Cs$_{7}$Fe$_{4}$As$_{4}$I$_{5}$ in P4/mmm, No. 123 | r²SCAN | maximum local moment m$_{max}$ 3.00 μ_B | J$_{s}$ 0.00 T | absolute DOS spin polarization at E$_{F}$ 0.0 % | lowest energy among non-FM spin configurations, referenced to FM -308 meV per magnetic atom
CoAl(BO$_{3}$)$_{2}$ in R$\bar{3}$, No. 148 | PBE | modulus of rigidity (G) 135.5 GPa | E 333 GPa
BaLa$_{2}$NiO$_{5}$ in I4/mcm, No. 140 | PBE | total magnetic moment per atom 0.0 μ_B/atom
Nb$_{3}$TeI$_{7}$ in P6$_{3}$mc, No. 186 | r2SCAN+rVV10 | calculated minimum direct energy gap 0.68 eV
CsKLaTaO$_{5}$ in P4/nmm, No. 129 | r²SCAN | total magnetic moment per atom 0.0 μ_B/atom
YPtZn$_{2}$ in Cmcm, No. 63 | r²SCAN | formation energy -0.8 eV/atom
LiRuO$_{2}$F$_{2}$ in P$\bar{4}$2$_{1}$m, No. 113 | r²SCAN | calculated band gap E$_{g}$ 0.3 eV
Li2MgS2 in P-4m2 | r2SCANh | calculated minimum direct energy gap 4.45 eV | crystal density 1.87 g/cm3 | energy above the convex hull of competing phases 74 meV per atom
Tl$_{2}$AcInTe$_{4}$ in I$\bar{4}$2m, No. 121 | r2SCAN+rVV10 | total magnetic moment per atom 0.0 μ_B/atom
thallium tin triiodide in R3c, No. 161 | r²SCAN | total magnetic moment per atom 0.0 μ_B/atom
Tl$_{2}$PbF$_{6}$ in Fm$\bar{3}$m, No. 225 | r2SCAN+rVV10 | modulus of rigidity (G) 6 GPa | E 18 GPa
CsAuO in I4/mmm, No. 139 | PBE | mean atomic volume 28 A^3/atom [measured: volume = 26.54 Å³/atom (diffraction)]